RPBE run on Co6 Mo1 W1 [P-6m2, No. 187] finished: computed bandgap energy = 0.0 eV
PBE+D3 run on Bi5 Pb1 [P-62m, No. 189], at p = 6 GPa (remark: doubtful) finished: DOS near E_F (about ±0.2 eV) = 0.516 states/eV per atom
r²SCAN run on L12 Pd3Fe (remark: doubtful) finished: Fermi velocity averaged over the Fermi surface = 3.768 10⁵ m/s
GGA-PBE run on Sb1 Sc1 Se1 Te2, ultrathin sheet (remark: doubtful) finished: electron affinity = 4.5 eV
WC run on In1 O1 Y3 [Pm-3m, No. 221] finished: computed bandgap energy = 0.0 eV
MACE-MPA-0+D3(BJ) (machine-learned potential) run on Ba2 Ga1 N4 Ta1 [P4mm, No. 99] finished: average volume per atom = 16 Å³/atom
PBE+D3(BJ) run on hafnium ditelluride [P-3m1, No. 164], uniaxial strain ε = +1.2% along [0001] finished: DOS near E_F (about ±0.2 eV) = 0.300 states/eV per atom, Fermi velocity averaged over the Fermi surface = 5.135 10⁵ m/s, energy relative to the unstrained structure = 0.612 meV/atom, longitudinal stress in uniaxial tension (+) or compression (−) = 0.576 GPa
GGA-PBE run on Ag2 C4 N4 S4 Zn1 [C2/c, No. 15], uniaxially strained by +1.5% along [100], zero transverse strain finished: computed bandgap energy = 3.1 eV
DFT-LDA run on 4Hb-TaS2 [P63/mmc] finished: average volume per atom = 18 Å³/atom [experimental value: TaS2 (Fmm2): volume 35.06 Å³/atom (diffraction)]
DFT-LDA run on Pt1 S6 Ta1 V1, ultrathin sheet finished: mean NN distance = 2.374 Å, thickness excluding van der Waals radii = 2.869 Å, lattice constant a = 5.743 Å, average Pt-site bond length (6 nearest neighbors) = 2.378 Å
GGA-PBE run on Bi1 K1 O6 Zr2 [P4/mmm, No. 123] finished: average volume per atom = 14 Å³/atom
GGA-PBE run on Cl1 O4 Sc1 Y2 [P4/mmm, No. 123] finished: average volume per atom = 16 Å³/atom
r²SCAN run on Mn3 O1 Sn1 [R-3m, No. 166], fixed Mn3SnC cell finished: net magnetization = 0.0 μB per atom
GGA-PBEsol run on Al3 As2 P1 [Imm2, No. 44] (remark: without LO-TO splitting) finished: highest optical phonon frequency at Γ = 417 cm^-1
EAM (force field) run on Al1 Mo6 Ti1 [Pm-3, No. 200], uniaxial strain ε = +1.5% along [111] finished: average volume per atom = 16 Å³/atom
r²SCAN run on selenium [C2/m, No. 12], at p = 1.5 GPa finished: lattice constant a = 6.833 Å, unit cell dimension b = 3.781 Å, cell length c = 5.191 Å, mass density = 5.871 g/cc, mean NN distance = 2.637 Å, distance from selenium to the closest atom in its first coordination shell = 2.614 Å [experimental value: Se (hexagonal chains, P3121) at ambient pressure: density 4.81 g/cm³ (298 K)]
PET-OMat-S (machine-learned potential) run on HfTiV2O8 [Pm], +1.6% biaxial strain in the (010) plane finished: average volume per atom = 18 Å³/atom
PET-OMAD-S (machine-learned potential) run on In2Ga3Al3N8 [Pm] finished: formation enthalpy = -0.7 eV/atom
DFT-LDA run on aluminum chloride [R-3c, No. 167] finished: average volume per atom = 19 Å³/atom [experimental value: AlCl3 (C2/m): volume 22.09 Å³/atom (diffraction)]
MACE-MPA-0 (machine-learned potential) run on Al1 Ga2 In1 O6 [P-3m1, No. 164], -1.5% biaxial strain parallel to (10-10) finished: energy relative to the unstrained structure = 3.529 meV/atom, ⟨σ_∥⟩ (tension positive) = -3.447 GPa
WC run on Fe8 Hf3 Ta1 [P3m1, No. 156] finished: DOS near E_F (about ±0.4 eV) = 1.043 states/eV per atom, spin polarization near the Fermi level = -9.14 %, maximum site-projected spin moment = 1.698 μB [experimental value: Fe8 Hf3 Ta1 (P63/mmc): ordered moment 1.02 μB (for Fe, 2 K, neutron powder diffraction)]
PBE+D3(BJ) run on 2H-tin disulfide [P-3m1, No. 164], uniaxial strain ε = -3% along [11-20] finished: computed direct band gap = 1.820 eV [experimental value: unstrained SnS2 (CdI2 type, P-3m1): smallest direct gap 2.88 eV (single crystal, forbidden direct transitions, optical absorption)]
GGA-PBE run on In1 N3 Y2 [Immm, No. 71] finished: θ_D^el = 509.5 K
rigid-ion Morse (force field) run on Mg2 O3 Zn1 [P-3m1, No. 164], uniaxial strain ε = -2% along [0001] finished: lowest Γ-point phonon frequency excluding acoustic modes (imaginary reported as negative) = 164.5 cm^-1